A neutral Si monovacancy (V(Si)) (site 5 of 5) in ordered Sn0.0625Ge0.0625Si0.875 (P-42m) (32-atom simulation cell, with respect to the elemental phases) was studied in SevenNet-0 (machine-learned potential), where its formation energy equals 2.3 eV.
An ultrathin sheet of vanadium(III) oxybromide was studied in PBE+rVV10L+U (remark: doubtful: the run may have ended in a false, metastable or unconverged electronic or spin state), where its N(E) within ~0.4 eV of E_F equals 0.631 states/eV per atom and its spin polarisation in the vicinity of the Fermi level equals 100 %.
Sc2CO (R-3m) was studied in r2SCAN, where its cell parameter a equals 3.243 Å, its cell length c equals 15.88 Å, its volumetric mass density equals 4.061 g cm⁻³, its mean nearest-neighbour distance equals 2.277 Å and its closest atom–atom distance equals 2.260 Å.
A neutral Sb monovacancy (V(Sb)) in FeNiSb (R3m) (periodic cell with 24 atoms) was studied in r²SCAN+rVV10 (remark: doubtful), where its total spin moment per cell equals 0.086 Bohr magnetons and its maximum atom-resolved spin moment equals 3.300 Bohr magnetons.
GeC7 (P-43m) was studied in PBE, where its volume per atom equals 7 Å3/atom.
SnSb2Se2Te2 (R3m) was studied in PBE+D3(BJ), where its cell parameter a equals 4.202 Å, its cell length c equals 39.63 Å, its volumetric mass density equals 6.375 g cm⁻³, its mean nearest-neighbour distance equals 2.935 Å and its mean interlayer spacing ⟨d⟩ equals 13.21 Å.
Within PBEsol, the (110) surface of rock-salt LaSe (Fm-3m) (12.8 Å film) is found to have a mean nearest-neighbour distance of 2.959 Å, a vertical distance between the film's topmost and bottommost nuclei of 10.78 Å and a closest atom–atom distance of 2.875 Å.
Within PW91, aluminum nitride (Fm-3m) is found to have a volume per atom of 8 Å3/atom. As measured, AlN (P63mc) has a volume of 10.43 Å³/atom (diffraction).
Within PBE, a neutral Sc vacancy (12-fold site) in ScBAs2 (Cm) (36-atom cell, from the pure elements) is found to have a formation energy of 3.4 eV.
Within LDA, a Sn atom occupying a Ga lattice site (Sn(Ga)) (site 4 of 4) in ordered GaTe0.5Se0.25S0.25 (P3m1) (substituted fraction x = 1/16) (remark: doubtful: it includes the strain energy of another functional's geometry) is found to have a substitutional energy of 1.2 eV.
Within PET-OMat-S (machine-learned potential), CrCdSe2 (R3m) is found to have a volume per atom of 27 Å3/atom.
Within PBE, a Sn atom occupying an Al lattice site (Sn(Al)) (site 2 of 2) in ordered In0.5Ga0.5AlO3 (R3) (substituted fraction x = 1/8) (remark: doubtful: it includes the strain energy of another functional's geometry) is found to have a substitutional energy of 5.3 eV.
A sheet of W2Se3Te (C2/m) (1 layer) was studied in r²SCAN+D3(BJ) (remark: doubtful), where its electron affinity (EA) equals 3.4 eV.
MgPbSeTe (R3m) was studied in PBE, where its Debye temperature from elastic constants equals 207.1 K.
A neutral Sn-on-Ge antisite defect (Sn(Ge)) in ordered Ge0.5Sn0.5O2 (Pmn2_1) (24-atom simulation cell, with respect to the elemental phases) was studied in PBEsol, where its formation energy equals 0.1 eV.
A Zr atom occupying a W lattice site (Zr(W)) in Mo2W (P-3m1) (substituted fraction x = 1/9) was studied in PBEsol, where its substitutional energy equals -0.1 eV.
The (001) facet of zinc tantalate (C2) (5.8 Å thick) was studied in PBEsol, where its calculated direct band gap equals 3.890 eV. In the lab, bulk ZnTa2O6 (Pbcn) shows a band gap of 4.36 eV.
Within r2SCAN, P substituting for S (site 4 of 4) in 8H-ZnS (P63mc) (4.17% P) is found to have a cell parameter a of 3.802 Å, a cell length c of 25.00 Å, an average nearest-neighbor distance at the 4-coordinate dopant site of 2.308 Å and a ΔV_atom/V_atom of 0.045 %.
Within PBE+D3(BJ), the (110) facet of PbGe (F-43m) (11.4 Å thick) (remark: doubtful: it includes the strain energy of another functional's geometry) is found to have a surface energy σ of 0.6 J/m2.
Sn3S2Se4 (R3) was studied in PET-OMat-S+D3(BJ) (machine-learned potential), where its volume per atom equals 25 Å3/atom.
An ultrathin sheet of alpha-stannous oxide (N = 4 layers) was studied in r²SCAN+D3(BJ), where its cleavage energy equals 0.5 J/m2.
HfSnS4 (P3m1) was studied in PBE+D3(BJ), where its cell parameter a equals 3.632 Å and its cell length c equals 11.68 Å.
A sheet of SnGe3S2Se2 (Pm) (2 layers) was studied in rVV10 (remark: doubtful), where its E_vac − E_VBM equals 5.0 eV.
Within MACE-MPA-0 (machine-learned potential), the (110) facet of zincblende gallium(III) phosphide (7.7 Å thick) is found to have a surface energy σ of 0.7 J/m2. In the lab, it shows a surface energy of 1.5 J/m² (single crystal, (110) face, indentation bend fracture).
Within LDA, a neutral N monovacancy (V(N)) (site 1 of 2) in boron nitride (P-6m2) (supercell of 48 atoms, under nitrogen-rich conditions) (remark: doubtful: it includes the strain energy of another functional's geometry) is found to have a formation energy of 8.9 eV.
A neutral Se self-interstitial (Se(i)) in Hg6SeTe5 (P3m1) (36-atom simulation cell, with respect to the elemental phases) was studied in PBE+D3(BJ) (remark: doubtful: it includes the strain energy of another functional's geometry), where its formation energy equals 0.9 eV.
A Cl atom occupying a S lattice site (Cl(S)) (site 3 of 3) in WTaS3Te (P3m1) (16.7% Cl doping) was studied in rev-vdW-DF2, where its cell parameter a equals 3.321 Å, its cell length c equals 12.72 Å, its average nearest-neighbor distance at the 3-coordinate dopant site equals 2.536 Å and its ΔV_atom/V_atom equals -0.201 %.
L10 PdNi (P4/mmm) was studied in PBEsol, where its N(E) within ~0.2 eV of E_F equals 1.605 states/eV per atom, its average v_F equals 2.848 10⁵ m/s, its spin polarisation in the vicinity of the Fermi level equals -74.95 % and its maximum atom-resolved spin moment equals 0.810 Bohr magnetons.
Within PBE0@PBE, the (11-20) surface of Zn4S3Te (P3m1) (9.8 Å film) is found to have an electron affinity (EA) of 2.9 eV.
Within HSEsol, Cu2SrO2 (I4_1/amd) is found to have a calculated width of the largest electronic gap close to E_F of 3.173 eV and a calculated occupied-unoccupied gap of 3.173 eV. Measurements on it find an optical gap of 3.34 eV (at an unstated temperature, by spectroscopic ellipsometry, on a polycrystal).
A Mn atom occupying a Ni lattice site (Mn(Ni)) (next to 4 Ge, 4 Pd and 2 Si) in ordered PdNiSi0.5Ge1.5 (Pm) (ε_biaxial = +3%, strain plane (001) in the ordered-cell basis, Mn doping level 25%) was studied in PBEsol, where its cell parameter a equals 5.649 Å, its length of lattice vector b equals 3.590 Å, its cell length c equals 5.797 Å, its average nearest-neighbor distance at the 10-coordinate dopant site equals 2.651 Å and its ΔV_atom/V_atom equals 0.868 %.
Within MACE-MPA-0 (machine-learned potential), a Ca atom occupying an Y lattice site (Ca(Y)) in CaCu5-type Ni5Y (substituted fraction x = 1/6) is found to have a substitutional energy of 1.3 eV.